Computed values

Al1 Ga2 In1 O6 [Cm], +2% strain applied along the [001] axis; DFT-PBE; volume: 11.6 Å³/atom
Ge5 Si1 [P3m1], +1% (0001) biaxial strain; PET-MAD-S 1.6 (machine-learned potential) (remark: without LO-TO splitting); highest zone-center phonon frequency: 386 cm-1
beta-TaNO [P21/c], -3% biaxial strain in the (001) plane; DFT-PBE; lattice constant a: 4.858 Å; lattice constant b: 4.914 Å; lattice constant c: 5.333 Å; density: 11.12 g/cm³; mean distance to the nearest neighbour: 1.994 Å; shortest distance from O to its first shell of neighbours: 1.975 Å; vs measured: TaNO (baddeleyite (monoclinic), P21/c): a = 4.967, b = 5.035, c = 5.183 Å (300 K, powder XRD, on the paper's own axes)
In2TeSe, sheet; rSCAN (remark: doubtful); ionization energy: 5.78 eV
rock-salt NbC; MS2; bulk modulus: 319 GPa; vs measured: bulk modulus = 311 GPa (NaCl type)
Al1 Ba3 Bi1 Ca3 O2 [P-4m2]; DFT-r2SCAN; density: 4.817 g/cm³; mean distance to the nearest neighbour: 2.726 Å; lattice constant a: 5.177 Å; lattice constant c: 10.29 Å; mean distance from the Al site to its 12 nearest neighbours: 3.640 Å
Al1 Ga3 N6 Sc2 [P3m1], +2% strain applied along the [0001] axis; DFT-PBEsol; mean electron effective mass: 0.40 m_e
6H-SiC, initial structure: P63mc, variant 2; PET-OMat-S (machine-learned potential); energy relative to the P3m1 structure: -540.9 meV/atom